Task: estimate the DFT-LDA result for YAlO3 (yttrium orthoaluminate) (Imma) ((001) biaxial strain, ε = +2%).
Answer: calculated band gap Eg 4.4 eV

Q: What does r²SCAN give for O6 Te1 W1 (P4cc)?
A: The V/N is 13 Å3/atom.

Q: What does GGA-PBE give for Bi2InN3 (I4/mmm)?
A: The formation energy from the elements is 0.6 eV atom⁻¹.

Q: What does PBE+D3(BJ) give for Hg1 Pb1 Te2 (R3m) ((0001) biaxial strain, ε = +1.2%)?
A: The average electron effective mass is 0.25 m₀.

Task: estimate the DFT-LDA result for As1 In2 P2 Sc1 (P-6m2).
Answer: D(E) averaged from about 0.2 eV below to about 0.2 eV above EF 0.139 states/eV per atom

Q: What does GGA-PBEsol give for LaCuOS (P4/nmm) (+1% biaxial strain in the (001) plane)?
A: The V/N is 16 Å3/atom.
Experiment gives unstrained LaCuOS (P4/nmm) a volume of 17.00 Å³/atom (diffraction).

Q: What does GGA-PBEsol give for AlP (aluminum phosphide) (P63mc) (in the AlAs lattice)?
A: The calculated band gap Eg is 1.9 eV.
As measured, unstrained AlP (zincblende, F-43m) has a band gap of 2.45 eV (298 K, indirect).

Q: What does PBE+D3(BJ) give for Pt1 S2 Se2 V1 (P3m1)?
A: The mass per unit volume is 6.756 g/cm3, the avg. NN distance rNN is 2.449 Å, the cell length a is 3.515 Å, the unit-cell edge length c is 10.75 Å and the mean bond length between the V site and its 6 nearest neighbours is 2.415 Å.

Q: What does GGA-PBEsol give for ZnTe (zinc telluride) (R3m)?
A: The hole effective mass mh* harmonically averaged over directions is 0.198 m₀.
As measured, ZnTe (zincblende, F-43m) has a hole mass of 0.65 m_e (300 K).

Q: What does RPBE give for Ag1 F2 Li1 (R-3m) (-2% uniaxial strain parallel to [1-100])?
A: The average electron effective mass is 1.06 m₀.

Q: What does r²SCAN give for ordered Ba0.5Ca0.5ZrO3 (P4/mmm) (in the BaSrZr2O6 lattice)?
A: The avg. NN distance rNN is 2.247 Å and the mean bond length between the Ca site and its 12 nearest neighbours is 2.913 Å.

Q: What does GFN1-xTB (tight binding) give for ordered CuCl0.5I0.5 (P3m1) (remark: without LO-TO splitting)?
A: The highest phonon wavenumber at q = 0 (without LO–TO splitting) is 232 1/cm.

Task: estimate the HSE06@PBE result for ordered SnS0.5Se1.5 (P-3m1).
Answer: calculated band gap Eg 1.1 eV

Q: What does HSE06@PBE give for I6 K4 Pb1 (Pbam) (+2% uniaxial strain parallel to [001])?
A: The calculated band gap Eg is 3.8 eV.

Task: estimate the GGA-PBE result for a 2D form of SnO (tin monoxide) (-1% in-plane biaxial strain).
Answer: avg. NN distance rNN 2.245 Å, thickness excluding van der Waals radii 2.381 Å, smallest first-neighbour distance of oxygen 2.245 Å and maximum distance from O to its first-shell neighbors 2.245 Å

Task: estimate the TPSS result for Ti2Si3C5 (P3m1) (+2.4% uniaxial strain along [1-100]).
Answer: calculated band gap Eg 1.0 eV

Q: What does GGA-PBE give for Fe1 Pt1 (Pm-3m) (at 7.5 gigapascals)?
A: The D(E) averaged from about 0.2 eV below to about 0.2 eV above EF is 1.302 states/eV per atom, the spin polarization ratio near the Fermi energy is -80.89 % and the largest single-site spin moment (m_max) is 2.939 μ_B.
Measurements on Fe1 Pt1 (CuAuI type, P4/mmm) at ambient pressure find an ordered moment of 2.8 μB (for Fe, 300 K, atomically ordered).

Task: estimate the GGA-PBEsol result for NbWMo2Ge8 (Pmmm) (+2% uniaxial strain along [100], other dimensions held).
Answer: D(E) averaged from about 0.4 eV below to about 0.4 eV above EF 0.297 states/eV per atom, elastic strain energy 5.161 meV per atom and uniaxial stress σ (positive in tension) 5.629 GPa

Q: What does GGA-PBEsol give for Bi1 Ga1 Zr2 (Amm2)?
A: The V/N is 21 Å3/atom.

Task: estimate the r²SCAN result for Zn2AsBr (R-3m).
Answer: cell length a 3.852 Å, unit-cell edge length c 19.15 Å, mass per unit volume 5.782 g/cm3 and avg. NN distance rNN 2.647 Å

Task: estimate the GGA-PBE result for a 2D form of GaS (gallium(II) sulfide) (uniaxial strain εyy = +1%, y in-plane and ⊥ shortest lattice vector).
Answer: electron affinity 4.0 eV

Q: What does optB88-vdW give for TaWSSe3 (P3m1) (-4.5% uniaxial strain along [11-20])?
A: The D(E) averaged from about 0.2 eV below to about 0.2 eV above EF is 0.495 states/eV per atom.

Task: estimate the MACE-MPA-0 (machine-learned potential) result for Ag2 O4 Pb1 Si1 (P-3m1) (at 4 gigapascals).
Answer: V/N 14 Å3/atom

Task: estimate the MACE-MPA-0 (machine-learned potential) result for Mg1 O6 Zn5 (Cm) (remark: without LO-TO splitting).
Answer: highest phonon wavenumber at q = 0 (without LO–TO splitting) 539 1/cm